{"formula": "Li2AgB2", "sg": "P-3m1", "xc": "r²SCAN", "volume [Å³ per atom]": 11.8}
{"formula": "V6AlP", "sg": "F4132", "xc": "PBE", "volume [Å³ per atom]": 13.1}
{"formula": "LiCo2S2", "sg": "P-4m2", "xc": "r²SCAN", "volume [Å³ per atom]": 16.3}
{"formula": "Ga4Mn6ScGe2", "sg": "P6/mmm, no. 191", "xc": "r²SCAN", "volume [Å³ per atom]": 15.3}
{"formula": "CoFeNb2B2", "sg": "Pmc2_1, no. 26", "xc": "r²SCAN", "volume [Å³ per atom]": 11.1}
{"formula": "CrCs3O4", "sg": "Pnma, no. 62", "xc": "r2SCAN+U", "volume [Å³ per atom]": 22.5}
{"formula": "Mg4Dy", "sg": "P2_1/m, no. 11", "case": "no spin", "xc": "PBE", "volume [Å³ per atom]": 24.4}
{"formula": "CuNaF4", "sg": "P2_1/c, no. 14", "xc": "r²SCAN", "volume [Å³ per atom]": 12.1}
{"formula": "CrO3", "sg": "Ama2", "case": "no spin", "xc": "r²SCAN", "volume [Å³ per atom]": 14.7, "observed": "CrO3 (Ama2): volume 14.71 Å³/atom (diffraction)"}
{"formula": "Ti3Li4O7", "sg": "P1, no. 1", "xc": "r2SCAN+U", "volume [Å³ per atom]": 9.0}
{"formula": "PtB", "sg": "P6_3/mmc, no. 194", "xc": "r²SCAN", "volume [Å³ per atom]": 11.0, "observed": "volume 9.91 Å³/atom (diffraction)"}
{"formula": "LuAgNaF5", "sg": "Pm, no. 6", "xc": "r²SCAN", "volume [Å³ per atom]": 13.5}
{"formula": "FeCs2Cl5", "sg": "P4/mmm, no. 123", "xc": "r2SCAN+rVV10", "volume [Å³ per atom]": 32.2}
{"formula": "anti-K2NiF4-type Bi2Ba4O", "xc": "HSE06", "volume [Å³ per atom]": 37.4}
{"formula": "CsPS3", "sg": "R3, no. 146", "xc": "r2SCAN+rVV10", "volume [Å³ per atom]": 32.0}
{"formula": "TlAlF6", "sg": "P-31c", "xc": "PBE0", "volume [Å³ per atom]": 12.8}
{"formula": "TmTlTe2", "sg": "P6_3/mmc, no. 194", "xc": "r2SCAN+rVV10", "volume [Å³ per atom]": 33.2}
{"formula": "MnLiSb", "sg": "F-43m, no. 216", "xc": "r2SCAN+rVV10", "volume [Å³ per atom]": 22.1}
{"formula": "PbLi2I4", "sg": "I4/mmm, no. 139", "xc": "r2SCAN+rVV10", "volume [Å³ per atom]": 34.1}
{"formula": "Ba2LaSbO6", "sg": "R-3", "xc": "r²SCAN", "volume [Å³ per atom]": 16.2}
{"formula": "CaBa2Li2", "sg": "I4/mmm, no. 139", "xc": "r²SCAN", "volume [Å³ per atom]": 43.6}
{"formula": "Li2MnO2", "sg": "Immm", "xc": "HSE06", "volume [Å³ per atom]": 9.8, "observed": "Li2MnO2 (P-3m1): volume 9.38 Å³/atom (diffraction)"}
{"formula": "Al2BaSiS6", "sg": "Cc, no. 9", "xc": "r2SCAN+rVV10", "volume [Å³ per atom]": 22.5}
{"formula": "alpha-CuAlBr4", "sg": "P-42c", "xc": "PBE", "volume [Å³ per atom]": 31.6, "observed": "volume 29.04 Å³/atom (293 K, diffraction)"}
{"formula": "MoYO4", "sg": "I4_1/a, no. 88", "xc": "r²SCAN", "volume [Å³ per atom]": 12.4}
{"formula": "VLiF3", "sg": "Fddd, no. 70", "xc": "r2SCAN+rVV10", "volume [Å³ per atom]": 11.4}
{"formula": "NiTb2Sb4", "sg": "P-4m2, no. 115", "xc": "r²SCAN", "volume [Å³ per atom]": 25.0}
{"formula": "Lu2Co17", "sg": "R-3m", "xc": "r²SCAN", "volume [Å³ per atom]": 12.3}
{"formula": "Ni3Li2S4", "sg": "Fmmm, no. 69", "xc": "PBE", "volume [Å³ per atom]": 20.9}
{"formula": "ReMoKO6", "sg": "P4_2/mmc, no. 131", "case": "no spin", "xc": "r²SCAN", "volume [Å³ per atom]": 12.5}
{"formula": "LiMoF6", "sg": "Fm-3m", "xc": "PBE", "volume [Å³ per atom]": 15.4}
{"formula": "TcVSrB6", "sg": "Imm2, no. 44", "xc": "r²SCAN", "volume [Å³ per atom]": 10.2}